Al2InGaSb4 (P-42m); optB88-vdW (remark: doubtful: it includes the strain energy of another functional's geometry); ΔH_mix relative to Al3InSb4 (P-43m) and InGa3Sb4 (P-43m) 2.630 meV atom⁻¹
SiO2 (P213), neutral V_O (site 2 of 2), 24-site supercell, μ_Si at the Si-rich limit; MACE-MPA-0 (machine-learned potential); E_f 1.4 eV
Cd4TeS3 (P-43m); Stillinger-Weber (force field); isotropic shear modulus μ (Hill approximation) 33.65 GPa; modulus of elasticity (Hill average) 84.04 GPa; ΔH_mix relative to CdTe (F-43m) and CdS (F-43m) 33.92 meV atom⁻¹; ν_VRH 0.249; vL (polycrystal) 4.406 km s⁻¹; shear sound speed (polycrystalline) 2.548 km s⁻¹
Al2Ru (Fm-3m); PBE (remark: doubtful: it includes the strain energy of another functional's geometry); formation energy from the elements -0.3 eV per atom
Ba3ZrHf2O9 (P4/mmm), Bi_Hf, substitution level 1/4; PBEsol+U (remark: doubtful); total spin magnetic moment of the cell 0.239 μB; max. atomic spin moment ms 0.044 μB
Pb4SO3 (Pm); rVV10 (remark: doubtful: the cell and its end members may not have kept one structure); ΔH_mix relative to PbO (Pbcm) and PbS (Pbcm) 152.5 meV atom⁻¹
AgNiAl (I4mm); PBE; DOS near EF (about ±0.2 eV) 0.398 states/eV per atom; Fermi velocity averaged over the Fermi surface 7.148 10⁵ m/s
WMoSeTe3 (P3m1); rev-vdW-DF2; formation energy from the elements -0.3 eV per atom
W4S5Se3 (P3m1); PBE+D3(BJ); unit-cell parameter a 3.199 Å; cell parameter along the c axis 24.76 Å
monoclinic Ga2O3, (100) surface plane, 17.9 Å slab; LDA; EA 5.2 eV; vs expt.: electron affinity 4 eV (single crystal, (100) face, photoemission spectroscopy)
Na2NiO2 (Immm), neutral V_Ni, 35-atom simulation cell; AM05; total spin magnetic moment of the cell 2 μB; max. atomic spin moment ms 0.361 μB
SnGeSe3S, 2D sheet; PBE+D3(BJ); EA 5.7 eV
SrCaTi2O6 (Fm-3m); PBEsol; calculated electronic band gap 1.9 eV
Pb3S2Se (Immm); r2SCAN+rVV10 (remark: doubtful); hole effective mass (harmonic mean over directions) 0.132 m0
TaNbS2Te2 (P-6m2); PBEsol (remark: doubtful); DOS near EF (about ±0.4 eV) 0.791 states/eV per atom
Sr3As4 (Fdd2), (010) surface, 4.4 Å film; PBEsol; EA 2.4 eV
HfZrO4 (Pban); vdW-DF-cx (remark: doubtful); hole effective mass (harmonic mean over directions) 1.803 m0
CdPb2Br6, 2D sheet; r²SCAN; calculated electronic band gap 3.5 eV
InGaS2 (R3m); PBE+D4; calculated direct band gap 0.943 eV
Ca2Ti2MnO8 (C2/m); PBEsol; mean atomic volume 12 Å^3/atom
WMo (C2/m), (100) surface plane, 13.3 Å slab; PBEsol; DOS near EF (about ±0.2 eV) 0.695 states/eV per atom
Co5Pt (P2/m), (001) surface plane, 18.4 Å slab; PET-OMat-S (machine-learned potential); surface energy γ 2.3 J/m²
CaMg (Cmmm), (100) surface plane, 7.8 Å slab; PBE; surface energy γ 0.6 J/m²
Al5P2As2Sb (Imm2), neutral Sb interstitial, 30-atom cell; r²SCAN; maximum displacement of a host atom from its unrelaxed position 1.102 Å
rock-salt GeSe (Fm-3m); rev-vdW-DF2; unit-cell parameter a 5.627 Å; mass per unit volume 5.653 g/cm³; mean distance to the closest neighbouring atom 2.813 Å; avg. distance from Ge to its 6 NNs 2.813 Å; vs expt.: a = 5.73 Å (high-temperature cubic B1); GeSe (orthorhombic, Pnma): density 5.6 g/cm³ (298 K)
HfSeTe (P3m1), 2D sheet, 5 layers thick; PBE+D3(BJ); cleavage energy Ecl 0.5 J/m²
CoAg, (11-20) film, about 8 Å thick ({110} on the underlying cubic axes), with Ru for the outermost Ag; LDA; electron work function 4.6 eV
MgAg2Al (Fm-3m), (110) surface plane, 9.2 Å slab; rev-vdW-DF2 (remark: doubtful: it includes the strain energy of another functional's geometry); surface energy γ 1.0 J/m²
WMoS2Te2 (P-6m2), Bi_Te, substitution level 1/8; rev-vdW-DF2; calculated HOMO-LUMO energy gap ΔEHL 0.000 eV
Lu2FeNi3B4C2 (C222); PET-OMat-S (machine-learned potential); formation energy from the elements -0.5 eV per atom
HfTaSe4 (C2/m); PBE+D3(BJ); mean atomic volume 22 Å^3/atom
TiVO4 (I-4m2), (100) surface plane, 3.7 Å slab; PBE; electron work function 4.6 eV